formula  space group  expt.  functional  volume per atom [Å³/atom]
α-strontium bromide  -  volume 32.08 Å³/atom (diffraction)  r2SCAN+rVV10  31.6
Ti5AlGe2  Cmcm  -  r²SCAN  16.3
LiLu2CCl2  P-3m1  -  r²SCAN  17.3
magnesium stannide  P-62m  Mg2Sn (Fm-3m): volume 25.80 Å³/atom (diffraction)  r²SCAN  23.7
UCoSb2  I4/mmm  -  r²SCAN  22.3
CsRh2As2  I4/mmm  -  GGA-PBE  24.5
Fe3ZnAlB3  Cmcm  -  r²SCAN  9.4
Cu2ZnI4  I-4  -  r²SCAN  31.2